In the lab, GaTe0.5Se0.5 (alloy, monoclinic, C2/m) shows a band gap of 1.8 eV (nanostructure, photoluminescence).
Q: What does r2SCAN+rVV10 give for Ga<sub>2</sub>TeSe (#160)?
A: The calculated E<sub>gap</sub> is 0.65 eV.

Task: estimate the RPBE result for SnSiSe4 (C2).
Answer: calculated E<sub>gap</sub> 1.11 eV

As measured, Ag2O (Pn-3m) has a band gap of 1.2 eV (300 K).
Q: What does vdW-DF give for cubic Ag2O (Pn-3m)?
A: The calculated E<sub>gap</sub> is 0.00 eV.

Task: estimate the r2SCAN result for PbAl<sub>2</sub>SnO<sub>6</sub> (#155) (remark: doubtful: so small a gap may close between the k-points).
Answer: calculated E<sub>gap</sub> 0.06 eV